Within GGA-PBEsol, AlB2-type VB2 [P6/mmm] is found to have a volume of 7.7 Å³ per atom. In experiments on it, the volume is 7.82 Å³/atom (diffraction).